Formula & Symmetry & measured & Method & Remark & Top optical phonon [cm-1] \\
\hline
rock-salt PbTe & - & highest zone-centre phonon = 31.46 cm⁻¹ (rocksalt, 296 K, inelastic neutron scattering) & r2SCAN+rVV10 & without LO-TO splitting & 35 \\
rhombohedral AsI₃ & - & highest zone-centre phonon = 216 cm⁻¹ (solid-state vibrational spectra) & r2SCAN+D4 & without LO-TO splitting & 206 \\
Ra₂LuNbO₆ & Fm3̄m, no. 225 & - & r²SCAN & without LO-TO splitting & 771 \\
Ca2BN2(N3) & R-3m & - & r²SCAN & without LO-TO splitting & 2203 \\
TlNO3 & Pnma & - & r2SCAN+rVV10 & without LO-TO splitting & 1395 \\
LiGaSi2O6 & Cc & - & r²SCAN & without LO-TO splitting & 1159 \\
KSc(CO₃)₂ & R3̄, no. 148 & - & HSE & without LO-TO splitting & 1467 \\
P₄N₄Br₈ & I4̄, no. 82 & - & r2SCAN+rVV10 & without LO-TO splitting & 1222 \\